Q: What does DFT-r2SCAN give for the (10-12) surface of WNiP2 (P63/mmc) (no spin)?
A: The workfunction is 4.9 eV.

Q: What does DFT-r2SCAN give for TiTa2AlC2 (P63/mmc)?
A: The shear modulus μ is 153 GPa and the E-modulus is 371 GPa.

Q: What does r2SCAN+rVV10 give for Lu3GeSe2 (105) (Immm)?
A: The workfunction is 3.1 eV.

Task: estimate the r2SCAN+U+rVV10 result for tetragonal TiSnO3 (P4mm).
Answer: compression modulus 85 GPa
Experiment gives TiSnO3 (R-3) a bulk modulus of 23 GPa (synchrotron powder diffraction in a diamond anvil cell to 19 GPa).